Within PBEsol, the (10-10) surface plane of TaMoN2 [No. 164] (5.0 Å thick film) is found to have a work function of 4.7 eV.
The (110) surface plane of NbMo [No. 141] (9.0 Å thick film) was studied in PBE, where its work function equals 4.0 eV.
Within PBE, the (010) surface plane of ordered Hf0.5Ti0.5Si [No. 11] (7.4 Å thick film) is found to have a work function of 3.8 eV.
Within PW91, the (0001) surface plane of Cu2Al3 [No. 164] (10.0 Å thick film) is found to have a work function of 4.3 eV.
Within PBE, the (100) surface plane of PdNi5 [No. 12] (15.1 Å thick film) is found to have a work function of 4.1 eV.
Within PBE+D3(BJ), the (11-20) surface plane of CuZnSe2 [No. 160] (7.8 Å thick film) is found to have a work function of 5.5 eV.
A (110) surface slab of Zr2PtCu (thickness of about 9 Å, with substitution of the outermost Cu by Li) was studied in PBE, where its work function equals 3.8 eV.
Within PBEsol, Ta replacing Hf (TaHf) in a sheet of Hf2ZrSe6 (16.7% Ta substitution) is found to have a work function of 5.2 eV.
Within PBEsol, the (10-10) surface plane of Mg2Y Laves phase (15.6 Å thick film) is found to have a work function of 3.4 eV.
Within r2SCAN, a neutral vacancy on the Ta sublattice (VTa) in a sheet of TaMoS4 (36 atoms per supercell) is found to have a work function of 6.1 eV.
The (010) surface plane of PtPdCu2 [No. 12] (5.5 Å thick film) was studied in PBE, where its work function equals 4.9 eV.
A (001) surface slab of Cu (thickness of about 11 Å, with substitution of the outermost Cu by Au) was studied in PBE, where its work function equals 5.1 eV.
Within PBE, the (001) surface plane of o-ZrRuP (10.9 Å thick film) is found to have a work function of 3.0 eV.
The (010) surface plane of FeSb2 [No. 58] (9.6 Å thick film) was studied in r2SCAN (remark: doubtful), where its work function equals 4.8 eV.
Within r2SCAN, the (11-20) surface plane of NbWMo [No. 156] (9.0 Å thick film) is found to have a work function of 4.5 eV.
Within r2SCAN+rVV10, the (100) surface plane of FeMoSi2 [No. 4] (9.3 Å thick film) (remark: doubtful) is found to have a work function of 3.9 eV.
The (010) surface plane of Bi3SbSe3Te3 [No. 8] (6.3 Å thick film) was studied in PBE, where its work function equals 4.7 eV.
Sb replacing S (SbS) in a sheet of GeS (25% Sb substitution) was studied in LDA, where its work function equals 4.6 eV.
In experiments on Hf (P63/mmc), the work function is 3.53 eV (thermionic). Within LDA, the (0001) surface plane of Hf [No. 191] (13.1 Å thick film) is found to have a work function of 3.5 eV.
The (100) surface plane of Cu3Sn [No. 59] (6.5 Å thick film) was studied in PBEsol, where its work function equals 4.6 eV.
As measured, PdSe2 (puckered pentagonal layered, Pbca) has a work function of 4.88 eV (film, 20 layers, Kelvin probe force microscopy). Within PBE, the (100) surface plane of pyrite-type PdSe2 (6.2 Å thick film) is found to have a work function of 5.0 eV.
Within vdW-DF-cx, a sheet of MoReS2Te2 [Cm] (2 layers) (remark: doubtful) is found to have a work function of 3.8 eV.
The (100) surface plane of NbWO4 [No. 65] (6.9 Å thick film) was studied in LDA, where its work function equals 5.4 eV.
Within PW91, the (110) surface plane of B2 RuSi (8.3 Å thick film) is found to have a work function of 4.8 eV.